Computed values

TiMoS2TeSe (space group P3m1), 2 + 2 superlattice / rVV10 / density of states within about 0.4 eV of the Fermi level: 0.433 states/eV per atom
ordered Y3Ru2Zn0.5Cd0.5 (space group P4/mmm), m/n superlattice, m = 1, n = 1 / DFT-PBEsol (remark: doubtful: differences from other cells or methods may come from unequal k-meshes, smearings or other settings) / density of states within about 0.4 eV of the Fermi level: 0.628 states/eV per atom
NbTaAl (space group P63/mmc) / MN12-SX / density of states within about 0.4 eV of the Fermi level: 0.513 states/eV per atom
Ta2NbW3 (space group R-3m) / DFT-HSE06 / density of states within about 0.4 eV of the Fermi level: 0.435 states/eV per atom
Sr2La2CoRh (space group C2/m), m/n superlattice, m = 2, n = 2 / DFT-r2SCAN / density of states within about 0.4 eV of the Fermi level: 0.965 states/eV per atom
TaMoRu2Si2 (space group Pmm2), m/n superlattice, m = 2, n = 2 / mBEEF / density of states within about 0.4 eV of the Fermi level: 0.450 states/eV per atom
ordered YSn0.5Ge0.5 (space group Amm2), m/n superlattice, m = 3, n = 3 / DFT-PBEsol / density of states within about 0.4 eV of the Fermi level: 0.533 states/eV per atom
Fe3Si (space group Pm-3n) / DFT (LDA) / density of states within about 0.4 eV of the Fermi level: 0.945 states/eV per atom / spin polarisation near the Fermi level: 9.05 % / largest spin moment on one atom: 1.811 μB / magnetocrystalline anisotropy (positive for an easy axis): 0.000 meV/atom / magnetocrystalline anisotropy per volume (positive for an easy axis): 0.000 MJ/m³ / orbital moment of the most magnetic element: 0.041 μB [experiment: Fe3Si (D0_3 (AlFe3 type), Fm-3m): magnetic anisotropy constant = 0.0108 MJ/m³ (0 K); Fe3Si (DO3 ordered, Fm-3m): ordered moment = 1.35 μB (for Fe, polarized neutron diffraction)]
HfRh2P2 (space group P-3m1) / DFT (LDA) / density of states within about 0.4 eV of the Fermi level: 0.512 states/eV per atom
ordered Ba0.5Sr0.5MgSi (space group P4mm) / DFT (LDA) / density of states within about 0.4 eV of the Fermi level: 0.185 states/eV per atom
CoAlSi (space group P4/nmm) / SOGGA11 / density of states within about 0.4 eV of the Fermi level: 0.568 states/eV per atom
TaVSi4 (space group P4/nmm), 2 + 2 superlattice / BLYP / density of states within about 0.4 eV of the Fermi level: 0.380 states/eV per atom